{"formula": "fluorite-type SrCl2", "sg": "Fm-3m", "case": "-0.5% biaxial strain in the (110) plane", "xc": "PBEsol", "mean atomic volume [Å3/atom]": 27, "experiment": "unstrained SrCl2 (Fm-3m): volume = 28.23 Å³/atom (diffraction)"}
{"formula": "In2AlP3", "sg": "P3m1", "xc": "PBEsol", "G_VRH [GPa]": 35.82, "Young's modulus E in the Hill approximation [GPa]": 92.24, "c11 [GPa]": 126.9, "c12 [GPa]": 48.47, "c13 [GPa]": 40.78}
{"formula": "rock-salt NaCl", "sg": "Fm-3m", "xc": "LDA", "Poisson's ratio (Voigt–Reuss–Hill average)": 0.267, "longitudinal sound velocity vl (polycrystalline) [km/s]": 4.878, "polycrystalline transverse sound velocity [km/s]": 2.750, "Debye temperature derived from elastic moduli [K]": 333.3, "experiment": "Poisson's ratio = 0.25 (cubic, polycrystal, 293 K), longitudinal speed of sound = 4.547 km/s (rock salt, 300 K, Hill average of measured single-crystal constants, ultrasonic pulse), transverse speed of sound = 2.58 km/s (halite, 298 K, isotropic average from elastic moduli), Debye temperature = 321 K (0 K)"}
{"formula": "LaSF", "sg": "P4/nmm", "case": "biaxial ε∥ = +1.5%, (001) plane", "xc": "PBE0@PBE", "calculated band gap [eV]": 3.3, "experiment": "unstrained LaSF (tetragonal, PbFCl type, P4/nmm): optical gap = 3.0 eV (diffuse reflectance)"}
{"formula": "AlBN2", "sg": "R3m", "case": "+0.5% uniaxial strain along [0001]", "xc": "PET-OMAD-S (machine-learned potential)", "ΔE vs. the undeformed cell [meV/atom]": 0.364, "stress along the uniaxial loading direction (positive for tension) [GPa]": 2.957}
{"formula": "half-Heusler LiZnN", "case": "pressurized to 15 GPa", "xc": "LDA", "wavenumber of the lowest-lying optical phonon at the Brillouin zone centre (negative if imaginary) [cm^-1]": 417.0}
{"formula": "WMoCSi", "sg": "Pmm2", "xc": "revTPSS", "remark": "doubtful: it includes the strain energy of another functional's geometry", "formation energy [eV atom⁻¹]": 0.0}
{"formula": "CaF2", "sg": "Fm-3m", "xc": "PBEsol", "formation energy [eV atom⁻¹]": -4.0, "experiment": "formation enthalpy = -1228 kJ/mol (298 K)"}
{"formula": "LiGa2", "sg": "Fm-3m", "xc": "PET-MAD-S 1.6 (machine-learned potential)", "incompressibility [GPa]": 40}
{"formula": "GaAl2BN4", "sg": "I-42m", "case": "+0.8% biaxial strain in the (100) plane", "xc": "revTPSS", "hole effective mass mh* harmonically averaged over directions [m_0]": 0.561, "ΔE vs. the undeformed cell [meV/atom]": 1.207, "half-trace of the in-plane stress tensor (compression negative) [GPa]": 2.746}
{"formula": "MoB", "sg": "P-6m2", "xc": "PBEsol", "near-Fermi-level density of states (DOS, window half-width ≈ 0.2 eV) [states/eV per atom]": 0.907, "⟨vF⟩ [10⁵ m/s]": 4.249}
{"formula": "Ga3BP4", "sg": "P-43m", "xc": "LDA", "remark": "doubtful: it includes the strain energy of another functional's geometry", "ΔE_mix vs. F-43m BP and F-43m GaP [meV/atom]": 132.0}
{"formula": "cubic Rb2S", "case": "biaxial ε∥ = -1.2%, (110) plane", "xc": "PBEsol", "D_calc [g/cm³]": 3.033, "average nearest-neighbor distance [angstrom]": 3.289, "shortest Rb–neighbor distance in the first coordination shell [angstrom]": 3.289, "maximum first-shell bond length around rubidium [angstrom]": 3.321, "εzz (z normal to the (110) plane) [%]": 1.099, "experiment": "unstrained Rb2S (Fm-3m): density = 2912 kg/m³ (298 K)"}
{"formula": "BaAlGeH", "sg": "P3m1", "case": "+2% equibiaxial strain in (0001), other strain components zero", "xc": "PBE", "calculated direct gap Eg,dir [eV]": 1.084}
{"formula": "hcp Mg", "xc": "PBE", "mean atomic volume [Å3/atom]": 23, "experiment": "volume = 23.79 Å³/atom (diffraction)"}
{"formula": "AlB2-type ZrB2", "sg": "P6/mmm", "xc": "PBE", "near-Fermi-level density of states (DOS, window half-width ≈ 0.2 eV) [states/eV per atom]": 0.104}
{"formula": "rock-salt ScSe", "sg": "Fm-3m", "xc": "LDA", "mean atomic volume [Å3/atom]": 19, "experiment": "volume = 20.09 Å³/atom (diffraction)"}
{"formula": "ZnGeN2", "sg": "R-3m", "xc": "PBEsol", "c13 [GPa]": 94.14, "c33 [GPa]": 419.9, "c44 [GPa]": 54.47, "Poisson's ratio (Voigt–Reuss–Hill average)": 0.297, "longitudinal sound velocity vl (polycrystalline) [km/s]": 6.950, "polycrystalline transverse sound velocity [km/s]": 3.732}
{"formula": "Ga3Sb2As", "sg": "I-4m2", "xc": "PET-OMAD-S (machine-learned potential)", "mean atomic volume [Å3/atom]": 27}
{"formula": "BPS4", "sg": "I-4", "xc": "r2SCAN", "remark": "doubtful: it includes the strain energy of another functional's geometry", "formation energy [eV atom⁻¹]": -0.4}
{"formula": "Mo3ZrN4", "sg": "P-6m2", "xc": "LDA", "near-Fermi-level density of states (DOS, window half-width ≈ 0.2 eV) [states/eV per atom]": 0.443}
{"formula": "NaInSe2", "sg": "R-3m", "case": "pressurized to 2 GPa", "xc": "HSE06@PBE", "calculated band gap [eV]": 1.8}
{"formula": "CrB-type CaSi", "sg": "Cmcm", "xc": "PBEsol", "remark": "doubtful", "⟨vF⟩ [10⁵ m/s]": 3.429}
{"formula": "WMoGeSi", "sg": "Pmm2", "xc": "PBEsol", "remark": "without LO-TO splitting", "highest optical phonon frequency at Γ [cm^-1]": 397}